Simulation summary

Na2Hg [I4/mcm] by MACE-MPA-0 (machine-learned potential) -> cell volume per atom 30.8 Å³ per atom
SiC3 [Pmm2], under 4 GPa by DFT (LDA) -> cell volume per atom 10.3 Å³ per atom
Ni3Si [Pm-3m] by CHGNet 0.3.0 (machine-learned potential) -> cell volume per atom 10.7 Å³ per atom
Sr2TiNbO6 [P4/mmm], ε_biax = +1.5% in the (001) plane by DFT (PBE) -> cell volume per atom 13.1 Å³ per atom
Fe5Co2Pd2Ni [Amm2], -1% [100] uniaxial strain by MACE-MPA-0 (machine-learned potential) -> cell volume per atom 12.7 Å³ per atom
wurtzite GaP [P63mc], +1.2% uniaxial strain along [11-20] by vdW-DF-C09 -> cell volume per atom 20.8 Å³ per atom; vs expt.: unstrained GaP (F-43m): volume 20.24 Å³/atom (diffraction)
TaTi3Si4 [Pmmm], +2% uniaxial strain along [001] by DFT (PBEsol) -> cell volume per atom 14.5 Å³ per atom
In5NP4 [R3m] by DFT (PBE) -> cell volume per atom 24.3 Å³ per atom
NaPbAs [P42/mmc] by SevenNet-0 (machine-learned potential) -> cell volume per atom 31.9 Å³ per atom
Ba2Ag2PBi [P-6m2], ε_biax = +0.75% in the (11-20) plane by DFT (PBEsol) -> cell volume per atom 28.9 Å³ per atom
half-Heusler ScPtSb [F-43m] by DFT (PBEsol) -> cell volume per atom 20.9 Å³ per atom
BiCoO2F2 [C2/c] by PBE+U -> cell volume per atom 13.5 Å³ per atom
Zn2NBr [Pnma], ε_biax = -2.4% in the (100) plane by MACE-MPA-0+D3(BJ) (machine-learned potential) -> cell volume per atom 17.6 Å³ per atom
CoPtCu [P3m1], ε_biax = +1.6% in the (0001) plane by MACE-MPA-0 (machine-learned potential) -> cell volume per atom 13.5 Å³ per atom
Mg2CdZn5O8 [Cm] by DFT (PBEsol) -> cell volume per atom 12.4 Å³ per atom
ordered Sn0.2Ge0.1Si0.7 [Cm], ε_biax = +1% in the (010) plane by GFN1-xTB (tight binding) -> cell volume per atom 24.1 Å³ per atom